First-principles data

MnFeSn in P-3m1 | r²SCAN | volume: 16 Å³ per atom
namansilite (MnNaO6Si2) | r2SCAN+U | volume: 11 Å³ per atom [observed: volume 10.60 Å³/atom (diffraction)]
In2S4SeSr2 in No. 164 | HSE06+D3 | volume: 27 Å³ per atom
AlHf2Si2 in No. 71 | r²SCAN | volume: 17 Å³ per atom
CsF6GaZn in No. 74 | r2SCAN0 | volume: 15 Å³ per atom
CdCsLaTe3 in No. 63 | r2SCAN+rVV10 | volume: 39 Å³ per atom [observed: volume 39.28 Å³/atom (293 K, diffraction)]
InSn2Y in No. 65 | r²SCAN | volume: 27 Å³ per atom
Au2BaCd3 in No. 191 | r²SCAN | volume: 25 Å³ per atom
Ge2Sc2Zn in No. 127 | r²SCAN | volume: 18 Å³ per atom
C3Mo2Ti2 in No. 166 | r²SCAN | volume: 11 Å³ per atom
GeSb2Te4 in No. 160 | r2SCAN+D4 | volume: 32 Å³ per atom
MgS3Sc2 in No. 71 | r²SCAN | volume: 18 Å³ per atom